DFT-LDA predicts that VI2 [P-3m1] has an elastic stiffness coefficient c44 of 8.26 GPa, a maximum site-projected spin moment of 3.183 μB and a Hill-averaged Poisson ratio of 0.257.
PET-OMat-S (machine-learned potential) predicts that PdAgCoIn [P3m1] has an elastic stiffness coefficient c44 of 44.08 GPa, a Hill-averaged Poisson ratio of 0.372, a polycrystalline longitudinal sound velocity of 3.821 km/s, a transverse elastic wave velocity in the polycrystal of 1.725 km/s and a Debye temperature derived from elastic moduli of 226.5 K.
GGA-PBEsol gives Ir3Ga [Pm-3m] an elastic stiffness coefficient c44 of 149.0 GPa, a Hill-averaged Poisson ratio of 0.357, a polycrystalline longitudinal sound velocity of 4.803 km/s, a transverse elastic wave velocity in the polycrystal of 2.264 km/s and a Debye temperature derived from elastic moduli of 313.9 K.
DFT-LDA predicts that Sn3Ge2Si [P3m1] has an elastic stiffness coefficient c44 of 35.20 GPa.
GFN1-xTB (tight binding) gives CuPt-ordered GaP0.5As0.5 an elastic stiffness coefficient c44 of 30.59 GPa, a Hill-averaged Poisson ratio of 0.271, an empirical Vickers hardness estimate of 5.147 GPa, a polycrystalline longitudinal sound velocity of 4.966 km/s, a transverse elastic wave velocity in the polycrystal of 2.784 km/s and a Debye temperature derived from elastic moduli of 323.6 K.
SevenNet-0+D3(BJ) (machine-learned potential) gives ordered In0.5Ga0.5S [R3m] an elastic stiffness coefficient c44 of 9.13 GPa.
SevenNet-0+D3(BJ) (machine-learned potential) predicts that Mg2Cd2Zn3Se7 [R3m] has an elastic stiffness coefficient c44 of 13.18 GPa, a Hill-averaged Poisson ratio of 0.369, a polycrystalline longitudinal sound velocity of 3.946 km/s, a transverse elastic wave velocity in the polycrystal of 1.796 km/s and a Debye temperature derived from elastic moduli of 205.4 K.
SevenNet-0 (machine-learned potential) predicts that Ba2ZrSnO6 [P4/mmm] has an elastic stiffness coefficient c44 of 81.70 GPa.
GGA-PBEsol predicts that Na [Im-3m] has an elastic stiffness coefficient c44 of 6.34 GPa and a Hill-averaged Poisson ratio of 0.340. In the lab, it shows a C44 of 4.2 GPa (cubic, single crystal, 298 K, adiabatic) and a Poisson's ratio of 0.32 (bcc, polycrystal, derived from measured elastic moduli).
r2SCAN meta-GGA gives face-centered cubic Au an elastic stiffness coefficient c44 of 26.63 GPa, a Hill-averaged Poisson ratio of 0.442, a polycrystalline longitudinal sound velocity of 3.109 km/s, a transverse elastic wave velocity in the polycrystal of 1.005 km/s and a Debye temperature derived from elastic moduli of 131.0 K. Measurements on it find a C44 of 42 GPa (fcc, 298 K), a Poisson's ratio of 0.42 (fcc), a longitudinal speed of sound of 3.24 km/s (polycrystal, 295 K), a transverse speed of sound of 1200 m/s, or 1.2 km/s (293 K, hard-drawn) and a Debye temperature of 164 K (calorimetric, low temperature).
PET-MAD-S 1.6+D3(BJ) (machine-learned potential) predicts that InGaAlAs3 [P3m1] has an elastic stiffness coefficient c44 of 30.52 GPa, a Hill-averaged Poisson ratio of 0.271, an empirical Vickers hardness estimate of 5.219 GPa, a polycrystalline longitudinal sound velocity of 4.703 km/s, a transverse elastic wave velocity in the polycrystal of 2.637 km/s and a Debye temperature derived from elastic moduli of 301.7 K.
MACE-MPA-0 (machine-learned potential) predicts that ordered CuIn0.5Al0.5O2 [P-3m1] has an elastic stiffness coefficient c44 of 23.81 GPa.
PET-OMat-S (machine-learned potential) predicts that RuNiCu3 [I4mm] has an elastic stiffness coefficient c44 of 94.53 GPa, a Hill-averaged Poisson ratio of 0.350, a polycrystalline longitudinal sound velocity of 5.188 km/s, a transverse elastic wave velocity in the polycrystal of 2.490 km/s and a Debye temperature derived from elastic moduli of 363.5 K.
r2SCAN meta-GGA predicts that face-centered cubic Ru has an elastic stiffness coefficient c44 of 268.6 GPa, a Hill-averaged Poisson ratio of 0.247, a polycrystalline longitudinal sound velocity of 6.997 km/s, a transverse elastic wave velocity in the polycrystal of 4.056 km/s and a Debye temperature derived from elastic moduli of 562.0 K. When Ru (P63/mmc) is measured, the longitudinal speed of sound is 6.534 km/s (298 K). When Ru (hcp, P63/mmc) is measured, the Poisson's ratio is 0.25 (298 K, annealed) and the transverse speed of sound is 3740 m/s. When Ru (hexagonal, P63/mmc) is measured, the Debye temperature is 600 K (approximate).
GGA-PBEsol gives TlPbBr3 [Pm-3m] an elastic stiffness coefficient c44 of 1.57 GPa and a Hill-averaged Poisson ratio of 0.365.
PET-OMat-S (machine-learned potential) gives ordered PbSi0.5Ge1.5 [P3m1] an elastic stiffness coefficient c44 of 19.23 GPa, a Hill-averaged Poisson ratio of 0.284, a polycrystalline longitudinal sound velocity of 3.443 km/s, a transverse elastic wave velocity in the polycrystal of 1.892 km/s and a Debye temperature derived from elastic moduli of 203.7 K.
DFT-LDA predicts that trigonal Te [P3121] (remark: doubtful) has an elastic stiffness coefficient c44 of 49.89 GPa, a Hill-averaged Poisson ratio of 0.243, a polycrystalline longitudinal sound velocity of 3.352 km/s, a transverse elastic wave velocity in the polycrystal of 1.954 km/s and a Debye temperature derived from elastic moduli of 204.5 K. Measurements on it find a C44 of 31.4 GPa (trigonal, adiabatic), a Poisson's ratio of 0.33 (hexagonal), a longitudinal speed of sound of 2610 m/s, a transverse speed of sound of 1.41 km/s (polycrystal, 98% dense, ultrasonic pulse-echo) and a Debye temperature of 153 K (low-temperature value).
SevenNet-l3i5+D3(BJ) (machine-learned potential) predicts that ordered CuIn0.5Ga0.5O2 [P-6m2] has an elastic stiffness coefficient c44 of 24.54 GPa.
Stillinger-Weber (force field) gives ordered CdS0.5Te0.5 [P3m1] an elastic stiffness coefficient c44 of 25.60 GPa, a Hill-averaged Poisson ratio of 0.272, a polycrystalline longitudinal sound velocity of 3.906 km/s, a transverse elastic wave velocity in the polycrystal of 2.186 km/s and a Debye temperature derived from elastic moduli of 235.4 K.
PET-OMAD-S (machine-learned potential) gives ordered In0.5Al0.25Ga0.25Sb [P3m1] an elastic stiffness coefficient c44 of 19.38 GPa.
SCAN predicts that W [Im-3m] has an elastic stiffness coefficient c44 of 138.5 GPa, a Hill-averaged Poisson ratio of 0.301, a polycrystalline longitudinal sound velocity of 5.277 km/s, a transverse elastic wave velocity in the polycrystal of 2.813 km/s and a Debye temperature derived from elastic moduli of 375.6 K. Experimentally, it has a C44 of 157 GPa (single crystal, 298 K), a Poisson's ratio of 0.28 (bcc), a longitudinal speed of sound of 5220 m/s (298 K, annealed), a transverse speed of sound of 2870 m/s (bcc) and a Debye temperature of 383 K (calorimetric, limit T to 0 K).
PBE+D3(BJ) predicts that Sb2Te3 [R-3m] has an elastic stiffness coefficient c44 of 38.48 GPa.
PET-OMAD-S (machine-learned potential) predicts that Ga4NP2Sb [P-4m2] has an elastic stiffness coefficient c44 of 49.77 GPa, a Hill-averaged Poisson ratio of 0.301, an empirical Vickers hardness estimate of 5.883 GPa, a polycrystalline longitudinal sound velocity of 5.159 km/s, a transverse elastic wave velocity in the polycrystal of 2.754 km/s and a Debye temperature derived from elastic moduli of 341.7 K.
DFT-LDA gives Pd [Fm-3m] an elastic stiffness coefficient c44 of 85.88 GPa, a Hill-averaged Poisson ratio of 0.388, a polycrystalline longitudinal sound velocity of 4.973 km/s, a transverse elastic wave velocity in the polycrystal of 2.130 km/s and a Debye temperature derived from elastic moduli of 296.9 K. Experiment gives it a C44 of 71 GPa (single crystal), a Poisson's ratio of 0.39 (296 K, annealed), a longitudinal speed of sound of 4540 m/s (fcc, 293 K), a transverse speed of sound of 1932 m/s (polycrystal, 293 K) and a Debye temperature of 283 K (calorimetric, low-temperature specific heat).